Computed values

Calculations on cubic Si$_3$N$_4$ with r2SCAN-L yield an E$_f$ of -1.0 eV per atom. Experimentally, Si3N4 (Fd-3m) has a formation enthalpy of -776 kJ/mol (powder, oxide melt drop solution calorimetry).
Calculations on CeCu₂Si₂ in I4/mmm with PBE+D3 yield an E$_f$ of -0.6 eV per atom.
Calculations on Tl$_3$VS$_4$ in #217 with HSE06+D3 yield an E$_f$ of -0.6 eV per atom.
Calculations on Tl$_2$TeBr$_6$ in #128 with rev-vdW-DF2 yield an E$_f$ of -0.6 eV per atom.
Calculations on chalcopyrite AgInSe$_2$ with HSE06+D3 yield an E$_f$ of -0.5 eV per atom. Experiment gives it a formation enthalpy of -241.8 kJ/mol.
With HSE06+D3, we obtain for AuI in #138 an E$_f$ of 0.0 eV per atom. In experiments on AuI (P42/ncm), the formation enthalpy is 0 eV/atom (powder, 298.15 K, evaluated thermochemical table).
With r2SCAN-L, we obtain for beta-SrCN$_2$ in #166 an E$_f$ of -0.9 eV per atom. Experiment gives SrCN2 (phase not stated) a formation enthalpy of -72.5 kcal/mol, or -0.786 eV/atom (298 K).
With SCAN, we obtain for ZrB$_{12}$ in #225 an E$_f$ of -0.2 eV per atom.
With r2SCAN+rVV10, we obtain for NaI in #225 an E$_f$ of -1.5 eV per atom. Measurements on it find a formation enthalpy of -288 kJ/mol (298 K).
Calculations on Cu$_6$Sn$_5$ in #15 with r2SCAN+rVV10, corrected for spin-orbit coupling yield an E$_f$ of 0.0 eV per atom. Experimentally, it has a formation enthalpy of -77.4 kJ/mol (η', 298 K).
With revPBE, we obtain for wurtzite AlN an E$_f$ of -1.2 eV per atom. Experimentally, it has a formation enthalpy of -318 kJ/mol, or -1.65 eV/atom (298 K, Kubaschewski thermochemical tables).
Calculations on C15 HoIr$_2$ with optB86b-vdW yield an E$_f$ of -0.8 eV per atom.
With AM05, we obtain for antifluorite Li$_2$Te an E$_f$ of -1.0 eV per atom. Experiment gives it a formation enthalpy of -1.2287 eV/atom (298.15 K).
Calculations on BaCoF$_4$ in #36 with revPBE yield an E$_f$ of -2.7 eV per atom.
With PBE, we obtain for LuNiC$_2$ in #38 an E$_f$ of -0.3 eV per atom.
With r2SCAN, we obtain for ferruccite (NaBF$_4$) an E$_f$ of -3.2 eV per atom. As measured, it has a formation enthalpy of -1844.7 kJ/mol, or -3.1865 eV/atom (298 K).
Calculations on B2 LuIr in #221 with PBE0 yield an E$_f$ of -1.0 eV per atom. In experiments on LuIr (Pm-3m), the formation enthalpy is -171 kJ/mol, or -0.886 eV/atom (298 K, high temperature calorimetry).
With r2SCAN0, we obtain for CaC2-type GdC$_2$ an E$_f$ of -0.3 eV per atom. Measurements on it find a formation enthalpy of -101.2 kJ/mol (298 K, solid-state galvanic cell).
With rev-vdW-DF2, we obtain for PrNi5 in P6/mmm an E$_f$ of -0.3 eV per atom. Experimentally, PrNi5 (P6/mmm) has a formation enthalpy of -161 kJ/mol (298 K, aluminium solution calorimetry).
Calculations on MoOCl$_2$ in #12 with revPBE+D3 yield an E$_f$ of -1.3 eV per atom. Measurements on it find a formation enthalpy of -126 kcal/mol (298 K).
Calculations on Ba$_2$B$_6$O$_9$(OH)$_4$ in #4 with optB88-vdW yield an E$_f$ of -2.4 eV per atom.
Calculations on tetragonal BaC$_2$ in #139 with vdW-DF3-opt2 yield an E$_f$ of 0.0 eV per atom. In experiments on BaC2 (I4/mmm), the formation enthalpy is -74.9 kJ/mol (298.15 K).
With PBE, we obtain for L12 Fe$_3$Pt an E$_f$ of -0.1 eV per atom.
Calculations on hexagonal Fe$_2$P with revTPSS yield an E$_f$ of -0.5 eV per atom. When it is measured, the formation enthalpy is -160.2 kJ/mol (298 K).